According to r2SCAN+SOC, Pb2CuS3 in Immm has an E_f of -0.37 eV atom⁻¹.
At the DFT (r2SCAN) level, cubic perovskite BaMoO3 (-3% strain along the [111] axis, no transverse cell relaxation) shows a lowest Γ-point phonon frequency excluding acoustic modes (imaginary reported as negative) of 147.8 cm-1.
According to PET-OMAD-S (machine-learned potential), CuAlSnSe4 in I-4 has a cell volume per atom of 24.2 Å^3/atom.
At the DFT (PBEsol) level, Ir2InPb in P4/mmm (lattice parameters set to Ir2InGa values) (remark: without LO-TO splitting) shows a highest Γ-point phonon frequency of 237 cm-1.
At the hybrid DFT (HSE06) level, Ti2WPd3Ge3 in Amm2 shows a cell volume per atom of 15.3 Å^3/atom.
At the HISS level, FrAgF5 in C2/m ((010) in-plane biaxial strain of -1%) shows a cell volume per atom of 18.9 Å^3/atom.
According to hybrid DFT (HSE06), ZrMnCoGe in F-43m ((001) in-plane biaxial strain of -3%) has a cell volume per atom of 12.9 Å^3/atom.
According to DFT (r2SCAN), LiNi2AsP in Cmcm has an E_f of -0.52 eV atom⁻¹.
At the DFT-LDA level, TiZrSn2Bi2 in P4mm shows a bulk elastic modulus of 92 GPa.
At the DFT (PBEsol) level, LaMnFeGe2 in I-4m2 shows a lowest Γ-point phonon frequency excluding acoustic modes (imaginary reported as negative) of 113.3 cm-1.
At the DFT (PBEsol) level, Nb4AuGaC2 in P-6m2 shows an electronic density of states near the Fermi level (within about 0.2 eV) of 0.370 states/eV per atom, a Hill shear modulus of 104.7 GPa, a Hill Young's modulus E_H of 268.2 GPa, an elastic constant C11 of 341.1 GPa, an elastic constant C12 of 122.2 GPa and an elastic constant C13 of 148.3 GPa.
According to DFT (PBEsol), orthorhombic WP has an a-axis lattice constant of 5.691 angstrom, a unit cell dimension b of 3.227 angstrom, a c of 6.220 angstrom, a ρ of 12.49 g/cm^3 and a mean nearest-neighbor separation of 2.456 angstrom. Experimentally, it has a = 5.717, b = 3.238, c = 6.219 Å (diffraction, on the paper's own axes) and a density of 12.3 g/cm³ (MnP-type).